Benchmark for Zr2Ir6B (Fm-3m)

Lattice constant a: lab: 7.99 Å (powder, X-ray diffraction) | calculated: DFT (r2SCAN) 8.072 Å